stibnite Sb2S3
functional: r2SCAN+D3
aggregate shear modulus: 16.9 GPa
orientation-averaged Young's modulus: 42.2 GPa
ν_iso: 0.250
single-crystal elastic constant C11: 33.0 GPa
single-crystal elastic constant C12: 16.1 GPa
single-crystal elastic constant C13: 12.3 GPa

hexagonal NiS
functional: optB86b-vdW
aggregate shear modulus: 19.0 GPa
orientation-averaged Young's modulus: 54.5 GPa
ν_iso: 0.437
single-crystal elastic constant C11: 184 GPa
single-crystal elastic constant C12: 146 GPa
single-crystal elastic constant C13: 105 GPa

orthorhombic CoP
functional: r2SCANh
incompressibility: 208 GPa

filled skutterudite Ru4CeP12
functional: HSE06
calculated energy band gap: 0.35 eV
experiment: optical gap 0.2 eV (filled skutterudite, optical)

B19 PtMo
functional: SCAN
ΔHf: -0.46 eV atom⁻¹

ZnBaP2O7 (No. 2)
functional: HSE06+D3
ΔHf: -2.59 eV atom⁻¹

Nb2CuTl3Se12 (No. 14)
functional: optB88-vdW
ΔHf: -0.46 eV atom⁻¹

C14 Mn2Nb
functional: PBEsol
ΔHf: -0.15 eV atom⁻¹
experiment: formation enthalpy -45.04 kJ/mol (C14 Laves, MgZn2-type, 298 K, drop isoperibolic calorimetry in Ni bath)